Simulation summary

PtTe (R-3m, No. 166), +1.6% biaxial strain in the (0001) plane
functional: r2SCAN+rVV10
near-Fermi-level density of states (DOS, window half-width ≈ 0.2 eV): 0.451 states/eV per atom
avg. Fermi velocity v<sub>F</sub>: 8.215 10⁵ m/s

Cs2Au2Zn2TeSe3 (Cm)
functional: HSE
ρ: 6.058 g/cm^3
mean nearest-neighbor separation: 2.723 Å
lattice constant a: 14.23 Å
b lattice parameter: 6.506 Å
c: 6.846 Å
β angle of the conventional unit cell: 92.01 °

HfAu5 (P-62m)
functional: HISS
atomic volume: 17.8 Å³/atom

RbSnInCl<sub>6</sub> (P312, No. 149)
functional: GW (G₀W₀@r2SCAN)
calculated E<sub>g</sub>: 4.97 eV

ScNbO<sub>4</sub> (F-43m, No. 216), on the lattice of AlNbO4
functional: r²SCAN
remark: without LO-TO splitting
highest optical phonon frequency at Γ: 1239 cm-1

CaY<sub>3</sub>Au<sub>4</sub>Li<sub>4</sub> (Cm, No. 8)
functional: r2SCAN+SOC
near-Fermi-level density of states (DOS, window half-width ≈ 0.4 eV): 0.602 states/eV per atom
mixing energy relative to CaAuLi and YAuLi in the Imm2 structure: -6.275 meV atom⁻¹

Cr<sub>2</sub>FePd<sub>2</sub> (Cmcm, No. 63)
functional: GGA-PBEsol
ρ: 9.780 g/cm^3
mean nearest-neighbor separation: 2.469 Å
lattice constant a: 3.894 Å
b lattice parameter: 16.70 Å
c: 3.893 Å
average distance from Cr to its 8 nearest neighbors: 2.463 Å

LiCuZn<sub>2</sub> (Immm, No. 71)
functional: AM05
atomic volume: 12.2 Å³/atom

NbPdGe (P6<sub>3</sub>/mmc, No. 194)
functional: r²SCAN
ρ: 9.504 g/cm^3
mean nearest-neighbor separation: 2.640 Å
lattice constant a: 4.347 Å
c: 5.806 Å
⟨d⟩ from the Ge site to its 11 NNs: 2.794 Å

RuRh<sub>2</sub>Pt (I-4m2, No. 119), +1% uniaxial strain along [001]
functional: r²SCAN
lowest optical-branch frequency at the BZ center (negative for an imaginary mode): 154.2 cm-1

M'-YTaO<sub>4</sub> (P2/c, No. 13), +1% biaxial strain in the (100) plane
functional: HSE
calculated minimum direct band gap: 6.109 eV
measured: unstrained YTaO4 (C2/c): band gap = 5.0 eV (transmittance)

SrZn<sub>2</sub>AlSi (I4mm, No. 107)
functional: r²SCAN
near-Fermi-level density of states (DOS, window half-width ≈ 0.2 eV): 0.224 states/eV per atom
isotropically averaged Drude plasma energy: 4.623 eV
ω<sub>p</sub> (basal plane): 5.212 eV
Drude plasma energy ħω_p along the c axis: 3.130 eV
direction-averaged ρλ: 20.70 10⁻¹⁶ Ω m²
ρλ figure of merit for basal-plane transport: 16.91 10⁻¹⁶ Ω m²